Calculated properties

Calculations on hafnium at the lutetium position in Al5Lu3O12 [Ia-3d, cubic] (1/12 substitution) with DD-RSH-CAM yield a calculated largest gap near E_F of 5.801 eV, a calculated HOMO-LUMO gap of 2.570 eV, a total spin moment m_s of the cell of 1 μB and a maximum local spin moment of 0.424 μB. When undoped Al5Lu3O12 (garnet, Ia-3d) is measured, the optical gap is 7.5 eV (Ce3+-activated phosphor host). With PBEsol0, we obtain for Sr2SnO4 [P42/ncm] a calculated largest gap near E_F of 5.516 eV and a calculated HOMO-LUMO gap of 5.516 eV. As measured, Sr2SnO4 (Cmce) has an optical gap of 4.6 eV (roughly, at an unstated temperature, by optical absorption).